First-principles data

formula & space group & case & lab value & functional & remark & result \\
\hline
AlBN$_{2}$ & P$\bar{4}$m2 & pressure: 10 GPa & - & DFT-HSE06 & - & calculated smallest direct gap 4.436 eV \\
TaNbBi$_{2}$ & Pmm2 & +2% equibiaxial strain in (010), other strain components zero & - & DFT-r2SCAN & - & average nearest-neighbor distance 2.905 Å; distance from niobium to the closest atom in its first coordination shell 2.911 Å; longest Nb–X distance (X = first-shell neighbor) 2.917 Å \\
PtNi$_{2}$Si$_{4}$ & R$\bar{3}$m & - & - & mBEEF & - & calculated electronic band gap 0.00 eV \\
lithium oxide & P4$_{2}$/mnm & - & Li2O (Fm-3m): volume = 8.23 Å³/atom (diffraction) & DFT-r2SCAN & - & atomic volume 9.3 Å^3/atom \\
Ba$_{3}$Zn$_{2}$P$_{4}$ & C2/m & - & - & LAK & doubtful: it includes the strain energy of another functional's geometry & ΔE$_{f}$ -0.97 eV/atom \\
YIn$_{2}$GaO$_{6}$ & P$\bar{6}$m2 & - & - & DFT-HSE06 & - & calculated smallest direct gap 3.276 eV \\
InAl$_{4}$As$_{4}$Bi & R3m & - & - & DFT-PBEsol & - & arithmetic mean of the Voigt and Reuss shear moduli 30.43 GPa; VRH Young's modulus 78.09 GPa; C11 105.1 GPa; C12 40.64 GPa; C13 33.03 GPa; C33 116.7 GPa \\
NbCo$_{4}$Ga & F$\bar{4}$3m & - & - & PET-OMat-S (machine-learned potential) & - & bulk elastic modulus 198 GPa \\
BaRuZnGe$_{2}$ & I$\bar{4}$m2 & - & - & r2SCAN-L & - & ΔE$_{f}$ -0.35 eV/atom \\
strontium metavanadate & C2/m & ε$_{biax}$ = +0.8% in the (010) plane & - & r2SCAN+D3(BJ) & without LO-TO splitting & top zone-centre optical mode 929 1/cm \\
LaIrZn & P-6m2 & +2.4% uniaxial strain along [1-100] & - & PET-MAD-S 1.6 (machine-learned potential) & - & lowest zone-centre optic mode frequency (negative when imaginary) 57.24 1/cm \\
L21 MnRh$_{2}$Al & - & - & - & r2SCAN+SOC & - & mean density of states in a window of roughly ±0.2 eV centred on E$_{F}$ 0.578 states/eV per atom; largest atomic spin magnetic moment 3.803 Bohr magnetons; magnitude of the largest atomic orbital magnetic moment 0.015 Bohr magnetons \\
IrInO$_{4}$ & I4$_{1}$md & - & - & SevenNet-l3i5 (machine-learned potential) & without LO-TO splitting & top zone-centre optical mode 704 1/cm \\
CuInCl$_{4}$ & I$\bar{4}$ & - & - & vdW-DF-cx & without LO-TO splitting & top zone-centre optical mode 300 1/cm \\
Rh$_{2}$CuInB & P4/mmm & - & - & MACE-MPA-0 (machine-learned potential) & - & bulk elastic modulus 176 GPa \\
Sr$_{5}$Te$_{3}$SSe & Cm & - & - & DFT-HSE06 & without LO-TO splitting & top zone-centre optical mode 186 1/cm \\
Mg2V2O7 & P-1 & -3% biaxial strain in the (010) plane, other dimensions held & - & DD-r2SCANH & - & calculated electronic band gap 5.34 eV \\
ScAlN$_{2}$ & P4/mmm & pressure: 1.5 GPa & - & DFT-HSE06 & - & volumetric strain -0.626 % \\
SrCa3S4 & Cmmm & - & - & DFT-PBEsol & - & calculated electronic band gap 2.17 eV \\
Bi$_{2}$InTe$_{3}$SeCl & Cm & - & - & DFT-HSE06 & - & calculated electronic band gap 1.17 eV \\
NiCuAl$_{2}$ & R3m & - & - & revTPSS & - & mean density of states in a window of roughly ±0.2 eV centred on E$_{F}$ 0.351 states/eV per atom \\
Au$_{2}$InSn$_{2}$Sb & P$\bar{4}$m2 & - & - & vdW-DF-cx & - & calculated electronic band gap 0.00 eV \\
HfTiZn2 & Fm-3m & - & - & DFT-r2SCAN & - & bulk resistivity at room temperature 22.6 micro-ohm cm \\
cubic boron arsenide & - & ε$_{biax}$ = -1% in the (110) plane & unstrained BAs (zinc blende, F-43m): highest zone-centre phonon = 698 cm⁻¹ (single crystal, 294 K, Raman spectroscopy) & DFT-r2SCAN & without LO-TO splitting & top zone-centre optical mode 718 1/cm \\